Ni13Al3 (space group Amm2), Zn substituting for Al (next to 2 Al and 10 Ni), 1 in 6 / PBEsol / density of states within about 0.4 eV of the Fermi level: 1.427 states/eV per atom / spin polarisation near the Fermi level: -18.90 % / largest spin moment on one atom: 0.238 μB
(100) RbKCaH₄ surface (space group I4mm), film thickness 11.0 Å / PET-OMAD-S (machine-learned potential) / surface energy: 0.28 J/m2
VW₂B₂ (space group P4/mbm), neutral W vacancy defect (Va_W), vs. pure elements, 30 atoms/cell / r²SCAN / defect formation energy: 3.09 eV
CuTl₂PbN₆O₁₂ (space group Fmmm), neutral Cu-on-Tl antisite (Cu_Tl), vs. pure elements, 44 atoms/cell / LDA (remark: doubtful: it includes the strain energy of another functional's geometry) / defect formation energy: 1.77 eV
Ge5Si3C2 (space group Imm2), (100) surface, 3.6 Å film / HSE06 / computed band gap: 0.00 eV
Cs₂AgPbCl₆ (space group Fm-3m) / vdW-DF3-opt1 / volume: 29.7 Å³/atom
(110) CsUAgSe₃ surface (space group Cmcm), film thickness 4.0 Å / r²SCAN / electron affinity: 3.23 eV
Hf₂ZrTiGe₄O₁₆ (space group Pmm2) / M08-HX / computed band gap: 7.15 eV
(100) AuTlS₂ surface (space group P4/mbm), film thickness 3.7 Å / PBEsol / surface energy: 0.20 J/m2
Co4AgSe8 (space group F-43m) / PBEsol+DMFT / largest lasting moment of a d shell in the paramagnet: 0.100 μB / largest instantaneous moment of a d shell: 1.360 μB / mass enhancement of the quasiparticles: 1.157
(100) TiNbMo₄ surface (space group Cmmm), film thickness 8.9 Å / HSE06 / work function: 4.47 eV
K₂AgAuSeS (space group Cm) / PBEsol / bulk modulus: 36 GPa
NiAu4 (space group I4/m), (110) surface, 8.9 Å film / mBEEF (remark: doubtful: it includes the strain energy of another functional's geometry) / surface energy: 1.06 J/m2
(010) Cd₃SSeTe surface (space group Cc), film thickness 11.3 Å / LDA / ionization energy: 5.70 eV
(110) Ba₂SrMg surface (space group P4mm), film thickness 15.0 Å / r2SCAN+SOC / work function: 2.48 eV
ZrTi₄NbN₆ (space group P3m1), neutral Nb vacancy defect (v_Nb), vs. pure elements, 48 atoms/cell / GAM (remark: doubtful: it includes the strain energy of another functional's geometry) / defect formation energy: 0.38 eV
Ti₅Si (space group Cmmm) / MS-PBEl / density of states within about 0.4 eV of the Fermi level: 1.203 states/eV per atom
Y₂ZnGe (space group C2/m) / PET-OMat-S (machine-learned potential) / volume: 22.5 Å³/atom
Ta₂Rh₂In, thin film exposing the (001) face, film thickness ~8 Å, plane indexed on the ordered lattice, V replacing the outermost Ta atoms / PBEsol+SOC / computed band gap: 0.00 eV
Pb₇S₆Se (space group R-3), neutral S-on-Pb antisite (S_Pb) (next to 5 S and 1 Se), vs. pure elements, 28 atoms/cell / PET-MAD-S 1.6 (machine-learned potential) / defect formation energy: 2.62 eV
hexagonal Pd₂Ge (space group P-62m), Pb-for-Pd substitution (Pb_Pd) (11-fold site), Pb doping level: 16.7% / r2SCAN+SOC / density of states within about 0.4 eV of the Fermi level: 0.353 states/eV per atom
TbNi₂B₂C (space group I4/mmm) / PBEsol / volume: 10.5 Å³/atom; vs measured: volume 10.96 Å³/atom (diffraction)
MoPd₅Cu₂ (space group Fmmm) / HSE06 / density of states within about 0.4 eV of the Fermi level: 0.497 states/eV per atom
MgZrPdZn (space group F-43m) / HSE06 / computed band gap: 0.00 eV
MnSe (manganese selenide) (space group P6₃/mmc), (11-20) slab, film thickness 9.4 Å / r²SCAN (remark: not the ground state) / net moment: 2.27 μB/atom
ScCu2AlGa2 (space group Cccm) / r2SCAN+SOC (remark: doubtful: the cell and its end members may not have kept one structure) / energy of mixing from ScCu2Al3 and ScCu2Ga3 in the P6/mmm structure: -14.15 meV/atom
Zr3Co2Zn (space group P4/mmm), neutral Zn vacancy, 24-atom cell / r²SCAN (remark: doubtful: the cells may be in different spin or electronic states, so their differences needn't come from the stated change) / density of states within about 0.4 eV of the Fermi level: 0.689 states/eV per atom / net spin moment of the cell: 8.299 μB
(100) Ca₂MgNi₂ surface (space group Immm), film thickness 8.3 Å / HSE06 / work function: 2.99 eV
Ra₂TeF₂ (space group I4/mmm) / PBEsol (remark: without LO-TO splitting) / top optical phonon: 234 cm-1
(100) In₂Ga₃AsSb₄ surface (space group Imm2), film thickness 6.6 Å / HSE03 / electron affinity: 4.44 eV
Ba₂Pd₄AuGe₃ (space group P-4m2), Hg-for-Au substitution (Hg_Au), 1-in-4 replacement / r²SCAN / substitution energy: -0.01 eV
In₃Al₂AsSb₄ (space group C2) / PBEsol / lowest optical phonon at the zone centre (negative if imaginary): 51.70 cm⁻¹